First-principles data

## c-BAs, (001) in-plane biaxial strain of -1.5%
GW (G0W0@PBE) results
calculated electronic band gap: 1.57 eV
experimental value: unstrained BAs (zincblende, F-43m): band gap 1.83 eV (single crystal, UV-Vis transmission)

## cubic PbF₂ in Fm-3m, no. 225
GW (G0W0@PBEsol) results
calculated electronic band gap: 6.28 eV
experimental value: band gap 5.0 eV (CaF2 type, approximate)

## trigonal MgBeSe₂ in P3m1, no. 156
LDA+SOC results
calculated electronic band gap: 2.49 eV

## rutile SnO₂ in P4₂/mnm, no. 136, (001) in-plane biaxial strain of +1.5%
HSE06@PBE results
calculated electronic band gap: 2.57 eV
experimental value: unstrained SnO2 (rutile, P42/mnm): band gap 3.7 eV